Task: estimate the PBEsol result for YLaSi$_{2}$ (Pmc2$_{1}$, orthorhombic) (remark: without LO-TO splitting).
Answer: top optical phonon 336 cm⁻¹

Q: What does PET-OMAD-S (machine-learned potential) give for InAl$_{7}$N$_{5}$AsP$_{2}$ (Pm, monoclinic) (ε = +2% along [010], all other strain components zero) (remark: without LO-TO splitting)?
A: The top optical phonon is 706 cm⁻¹.

Task: estimate the SevenNet-l3i5 (machine-learned potential) result for K$_{2}$N$_{3}$I (P4/mbm, tetragonal) (remark: without LO-TO splitting).
Answer: top optical phonon 2181 cm⁻¹

Q: What does PBEsol give for half-Heusler MgCuSb (F$\bar{4}$3m, cubic) (lattice parameters set to MgRhSb values) (remark: without LO-TO splitting)?
A: The top optical phonon is 215 cm⁻¹.

Task: estimate the HSE06 result for HgCrF6 (R-3) (remark: without LO-TO splitting).
Answer: top optical phonon 640 cm⁻¹

Q: What does PBEsol give for MgPd$_{2}$Sn (Fm$\bar{3}$m, cubic) (remark: without LO-TO splitting)?
A: The top optical phonon is 249 cm⁻¹.

Task: estimate the PBEsol result for LaCu$_{2}$Al$_{3}$ (P6/mmm, hexagonal) (remark: without LO-TO splitting).
Answer: top optical phonon 416 cm⁻¹

Q: What does PBEsol give for LaIr2Al2 (I4/mmm) (remark: without LO-TO splitting)?
A: The top optical phonon is 379 cm⁻¹.

In the lab, SrWO4 (I41/a) shows a highest zone-centre phonon of 921 cm⁻¹ (room-temperature Raman scattering).
Q: What does PBEsol give for SrWO$_{4}$ (P2/c, monoclinic) (remark: without LO-TO splitting)?
A: The top optical phonon is 889 cm⁻¹.

Q: What does HSE06 give for Ba$_{2}$AgAs (R$\bar{3}$m, rhombohedral) (remark: without LO-TO splitting)?
A: The top optical phonon is 130 cm⁻¹.

Task: estimate the vdW-DF3-opt2 result for WRh3 (Pm-3m) (remark: without LO-TO splitting).
Answer: top optical phonon 214 cm⁻¹

Task: estimate the PBEsol result for SrGeSO$_{6}$ (P312, trigonal) (remark: without LO-TO splitting).
Answer: top optical phonon 777 cm⁻¹

Q: What does HSE06 give for RbYIn$_{2}$F$_{6}$ (R3, rhombohedral) (remark: doubtful; without LO-TO splitting)?
A: The top optical phonon is 452 cm⁻¹.

Q: What does r2SCAN give for Cu$_{4}$SnP$_{10}$ (R3m, rhombohedral) (remark: without LO-TO splitting)?
A: The top optical phonon is 494 cm⁻¹.

Q: What does r²SCAN+D3(BJ) give for AgCdI$_{3}$ (C2/m, monoclinic) (remark: without LO-TO splitting)?
A: The top optical phonon is 149 cm⁻¹.

Task: estimate the PET-OMat-S (machine-learned potential) result for InAl4P4As (R3m) (remark: without LO-TO splitting).
Answer: top optical phonon 455 cm⁻¹

Task: estimate the PBEsol result for Mg4S2SeTe (I-42m) (remark: without LO-TO splitting).
Answer: top optical phonon 311 cm⁻¹

Q: What does LDA give for ordered In$_{0.75}$Ga$_{0.25}$ (Pm$\bar{3}$m, cubic) (remark: without LO-TO splitting)?
A: The top optical phonon is 127 cm⁻¹.

Q: What does PET-OMat-S (machine-learned potential) give for FeGeN2 (P63/mmc) (remark: without LO-TO splitting)?
A: The top optical phonon is 691 cm⁻¹.

Task: estimate the PET-OMat-S (machine-learned potential) result for CsKSe (P4$_{2}$/mmc, tetragonal) (lattice parameters set to CsRbSe values) (remark: without LO-TO splitting).
Answer: top optical phonon 106 cm⁻¹

Q: What does HSE06 give for SnZnSeTe (Pm, monoclinic) (remark: without LO-TO splitting)?
A: The top optical phonon is 233 cm⁻¹.

Task: estimate the r2SCAN result for MgSn5 (P-62m) (+0.75% uniaxial strain along [0001]) (remark: without LO-TO splitting).
Answer: top optical phonon 146 cm⁻¹

Task: estimate the PBEsol result for FrCsAgGaCl6 (F-43m) (on the lattice of FrCsAgInCl6) (remark: without LO-TO splitting).
Answer: top optical phonon 245 cm⁻¹

Task: estimate the SevenNet-0 (machine-learned potential) result for Ta2NbRu6Pt3 (C2/m) (remark: without LO-TO splitting).
Answer: top optical phonon 188 cm⁻¹

Task: estimate the r²SCAN+D3(BJ) result for HfSnS3Se (Cm) (remark: without LO-TO splitting).
Answer: top optical phonon 341 cm⁻¹

Q: What does PBEsol give for KHI2 (R-3m) (remark: doubtful: two programs disagree under PBEsol; without LO-TO splitting)?
A: The top optical phonon is 869 cm⁻¹.

Q: What does r2SCAN give for ScFeO$_{3}$ (Amm2, orthorhombic) (remark: not the ground state; without LO-TO splitting)?
A: The top optical phonon is 691 cm⁻¹.

Q: What does PBEsol give for YRh$_{3}$Al$_{2}$ (P6/mmm, hexagonal) (remark: without LO-TO splitting)?
A: The top optical phonon is 423 cm⁻¹.

As measured, NiSi (Pnma) has a highest zone-centre phonon of 398 cm⁻¹ (film, Raman scattering at room temperature).
Q: What does LDA give for NiSi (P6$_{3}$/mmc, hexagonal) (remark: without LO-TO splitting)?
A: The top optical phonon is 379 cm⁻¹.

Q: What does PET-OMat-S+D3(BJ) (machine-learned potential) give for CdI2-type SnSe$_{2}$ (ε = +4.5% along [11$\bar{2}$0], all other strain components zero) (remark: without LO-TO splitting)?
A: The top optical phonon is 233 cm⁻¹.

Task: estimate the HSE06 result for Cs$_{5}$AgCl$_{4}$ (I4/mmm, tetragonal) (remark: without LO-TO splitting).
Answer: top optical phonon 131 cm⁻¹

Q: What does HSE06 give for Zr$_{6}$N (P$\bar{3}$1m, trigonal) (remark: without LO-TO splitting)?
A: The top optical phonon is 498 cm⁻¹.